Computed values

We ran r2SCAN meta-GGA on Si_Ga (10-fold site) in ScFeGa₃ (Pm3̄m) (1 in 18) and found that its lattice constant a is 6.102 Å, its mean distance from the doped site to its 10 nearest neighbours is 2.650 Å and its change in volume per atom is -0.429 %. When Ba₂IrO₄ (I4/mmm) is calculated with r2SCAN meta-GGA, the lattice constant a is 4.023 Å and the lattice constant c is 13.35 Å. In experiments on it, a = 4.03, c = 13.333 Å (K2NiF4-type layered perovskite, tetragonal). We ran r2SCAN meta-GGA on Cl_S in a sheet of HfZr₂S₃Se₃ (1 in 12) and found that its lattice constant a is 6.460 Å, its height between the outermost atoms is 3.091 Å, its mean distance from the doped site to its 3 nearest neighbours is 2.733 Å and its change in area per atom is -0.407 %. When Te_As (site 1 of 5) in Ga₃Al₄P₂As₅ (R3m) (1 in 15) is calculated with r2SCAN meta-GGA, the lattice constant a is 3.994 Å, the lattice constant c is 68.35 Å, the mean distance from the doped site to its 4 nearest neighbours is 2.679 Å and the change in volume per atom is 1.681 %. We ran r2SCAN+D3(BJ) on TeBr4 (C2/c) and found that its lattice constant a is 12.56 Å, its lattice constant b is 7.871 Å and its lattice constant c is 6.882 Å. We ran r2SCAN meta-GGA on Sn_In in InAl₂As₃ (Pmn2₁) (1 in 4) and found that its lattice constant a is 4.100 Å, its lattice constant b is 12.54 Å, its lattice constant c is 5.786 Å, its mean distance from the doped site to its 4 nearest neighbours is 2.693 Å and its change in volume per atom is 0.864 %. When LiTlCl₄ (C2/m) is calculated with r2SCAN+D3(BJ), the lattice constant a is 13.21 Å, the lattice constant b is 3.855 Å and the lattice constant c is 6.358 Å. When CaH₂ZnSiO₅ (Cc) is calculated with HSE06 hybrid DFT, the lattice constant a is 5.129 Å, the lattice constant b is 15.96 Å and the lattice constant c is 5.418 Å.